Task: estimate the GGA-PBEsol result for CuPS₃ (space group No. 136) (+1.2% uniaxial strain parallel to [001]) (remark: doubtful).
Answer: static permittivity 9.7

Task: estimate the GGA-PBEsol result for tetragonal scheelite bismuth orthovanadate (+1% uniaxial strain parallel to [001]).
Answer: static permittivity 55.1
In experiments on unstrained BiVO4 (C2/c), the static permittivity is 68 (polycrystal, microwave measurement at 5 GHz).

Q: What does GGA-PBEsol give for BaIn₂TeSe₃ (space group No. 5) (biaxially strained by -3% in the (100) plane)?
A: The static permittivity is 12.9.

Task: estimate the GGA-PBEsol result for SrCaC₂O₆ (space group No. 148).
Answer: static permittivity 10.8

Task: estimate the r²SCAN+D3(BJ)-ATM result for CsRbLi2Zn2O4 (space group C222) (+2% uniaxial strain along [001]).
Answer: static permittivity 12.7

Q: What does r²SCAN give for Cs₂HfCl₄Br₂ (space group No. 12) (biaxially strained by +1% in the (100) plane)?
A: The static permittivity is 7.2.

Task: estimate the r²SCAN result for RaCaSe₂ (space group No. 166) (fixed RaPbSe₂ cell).
Answer: static permittivity 14.0

Task: estimate the r²SCAN result for RbBiSeTe (space group No. 160).
Answer: static permittivity 37.0

Task: estimate the r²SCAN result for CsKScBiS₄ (space group No. 10).
Answer: static permittivity 21.1

Q: What does r²SCAN give for Ba₃Mg₃SbAs₂H₃ (space group No. 146)?
A: The static permittivity is 14.3.

Q: What does r²SCAN+D3(BJ)-ATM give for Cs₂PdF₆ (space group No. 164)?
A: The static permittivity is 5.7.

Q: What does GGA-PBEsol give for BaPdSe₂O₆ (space group No. 15)?
A: The static permittivity is 8.6.

Task: estimate the r²SCAN+D4 result for Cs₂SeI₄ (space group No. 139) (biaxially strained by +1.5% in the (001) plane).
Answer: static permittivity 6.8

Q: What does r²SCAN give for Li₃BrICl (space group No. 9) (+1.5% equibiaxial strain in (100), other strain components zero)?
A: The static permittivity is 5.1.

Task: estimate the BLYP+U result for AlVO4 (space group F-43m).
Answer: static permittivity 4.6

Task: estimate the GGA-PBEsol result for Ti₂Pd₂GeSi (space group No. 160) (+2.4% equibiaxial strain in (0001), other strain components zero) (remark: doubtful).
Answer: static permittivity 27.6

Task: estimate the GGA-PBEsol result for IrTaO4 (space group I41md) (remark: doubtful).
Answer: static permittivity 22.4

Q: What does GGA-PBEsol give for Ca4GeS5 (space group I4)?
A: The static permittivity is 23.2.

Task: estimate the GGA-PBEsol result for Mg₆HfO₈ (space group No. 225).
Answer: static permittivity 12.3

Task: estimate the r²SCAN result for NaCd₂AlS₄ (space group No. 121).
Answer: static permittivity 7.8

Q: What does GGA-PBEsol give for Li₄BaSb₂ (space group No. 166) (remark: doubtful)?
A: The static permittivity is 18.8.

Q: What does r²SCAN+D4 give for Cs6OS2 (space group P-3m1)?
A: The static permittivity is 19.4.

Q: What does GGA-PBEsol give for Ca3PbS4 (space group P4/mmm) (remark: doubtful)?
A: The static permittivity is 21.0.

Q: What does r²SCAN give for Y2C3N6 (space group C2/m) (-2.4% biaxial strain in the (001) plane)?
A: The static permittivity is 10.4.

Task: estimate the GGA-PBEsol result for Ba₂ScSbO₆ (space group No. 225) (biaxially strained by +2.25% in the (001) plane).
Answer: static permittivity 28.8
As measured, unstrained Ba2ScSbO6 (tetragonal) has a static permittivity of 24.3 (at 1 MHz).

Q: What does r²SCAN give for Mg2Zn4S2Te3Se (space group C2)?
A: The static permittivity is 9.1.

Task: estimate the GGA-PBEsol result for SrGa2O4 (space group Fd-3m).
Answer: static permittivity 12.7
As measured, SrGa2O4 (phase not stated) has a static permittivity of 9.2 (ceramic, at microwave frequency, sintered at 1275 C).

Q: What does GGA-PBEsol give for rhombohedral lead zirconium oxide (space group No. 160) (remark: doubtful: two programs disagree under PBEsol)?
A: The static permittivity is 46.3.
In experiments on PbZrO3 (Pbam), the static permittivity is 200.

Q: What does r²SCAN+D3(BJ)-ATM give for Na2SnCl5F (space group Cm)?
A: The static permittivity is 6.3.

Q: What does GGA-PBEsol give for Zn5Se2Te3 (space group I-4m2) (remark: doubtful)?
A: The static permittivity is 11.3.

Q: What does r²SCAN give for NaLi₃Sr₂Se₄ (space group No. 8)?
A: The static permittivity is 9.3.

Q: What does r²SCAN give for zinc-blende aluminum arsenide (+2% equibiaxial strain in (111), other strain components zero)?
A: The static permittivity is 10.6.
When unstrained AlAs (zincblende, F-43m) is measured, the static permittivity is 10 (low frequency).